Simulation summary

crystal  symmetry  case  theory  remark  calculated E_g [eV]  measured
CuIn₃P₂S₂  P-4m2  -  HSE06  -  1.05  -
Pt₂Pd₂Ni₅(100) surface  C2/m  15.6 Å thick film  HISS  -  0.00  -
Te2Se  P63mc  sheet, 2 layers  HSE06+D3(BJ)  -  0.72  -
MgYNi2Si2  P-3m1  -  BLYP  -  0.00  -
Mg₃Ir₂PtIn₃(10-10) surface  P-62m  13.2 Å thick film  HSE06  -  0.00  -
Sc₃CoCu₂(101) surface  P4/mmm  9.0 Å thick film  r2SCAN  -  0.00  -
ordered Y₃As₀.₅Sb₀.₅Bi₂  C2  -  PBEsol  -  0.00  -
anti-NiAs-type NbN  -  -  HSE12  -  0.00  NbN (Fm-3m): band gap = 0 eV (a metal, no gap)
Mo2Rh4CoNi  Ima2  -  HSE06  -  0.00  -
Ti₂Ga(001) surface  Cmcm  11.3 Å thick film  HSE06  -  0.00  -
ScHfCu  P4/nmm  -  r2SCAN  -  0.00  -
CdMg₅Te₆  Cm  -  WC  -  1.83  -
ordered Hf₀.₂₅Zr₀.₂₅Ti₀.₅S₂  C2/m  2D form, 1-layer slab  rVV10  -  0.50  -
CaMg₃B₁₆  Pm  -  r2SCAN  -  0.34  -
ErCo₂Ge₂  I4/mmm  -  HSE12s  -  0.00  -
TiCoNiCu  -  (110) film, about 8 Å thick, with Al for the outermost Cu  HISS  -  0.00  -
Ca2Pd6Ge3  P-62m  (10-10) surface, 6.3 Å film  HSE06  -  0.00  -
Ag3Sc2AlO6  C2/m  -  r2SCAN+rVV10  -  2.25  -
Ag2CdGeS4  Pmn21  -  HSE06  -  1.80  Ag2CdGeS4 (orthorhombic, Pna2_1, Pna21): band gap = 2.32 eV
ZrMoS₂Te₂  Cm  -  HISS  -  0.00  -
Nb₄O₅(001) surface  P4₂/nmc  7.2 Å thick film  SG4  -  0.00  -
MgLaCuP₂(11-20) surface  P3m1  4.1 Å thick film  r2SCAN  -  1.45  -
IrBi2  C2/m  (001) surface, 5.8 Å film  MGGAC  -  0.00  bulk IrBi2 (phase not stated): band gap = 0 eV (a metal, no gap)
Zr₂MoGe₂  P4/mbm  -  HSE06  -  0.00  -
AuGa(100) surface  Pnma  6.1 Å thick film  r2SCAN  -  0.00  bulk AuGa (Pnma): band gap = 0 eV (a metal, no gap)
SrMg2PtIn  I4mm  (100) surface, 8.7 Å film  r2SCAN  -  0.00  -
Y2Sc6Sb3As5  Imm2  -  LDA  -  0.00  -
ordered Mg₀.₈Zn₀.₂Ag  P4/mmm  -  r2SCAN  -  0.00  -
ordered Sb₂PTe₀.₅S₁.₅  Cm  -  rev-vdW-DF2  doubtful: the gap is so narrow that the bands may be crossed or inverted  0.02  -
La₅NiTe₂(010) surface  Pbam  6.3 Å thick film  HSE06  -  0.00  -
BaY₂S₃(10-10) surface  P-3m1  13.8 Å thick film  HSE06  -  0.00  -
NiCo₂Se₄(010) surface  C2/m  8.9 Å thick film  PBEsol  -  0.00  -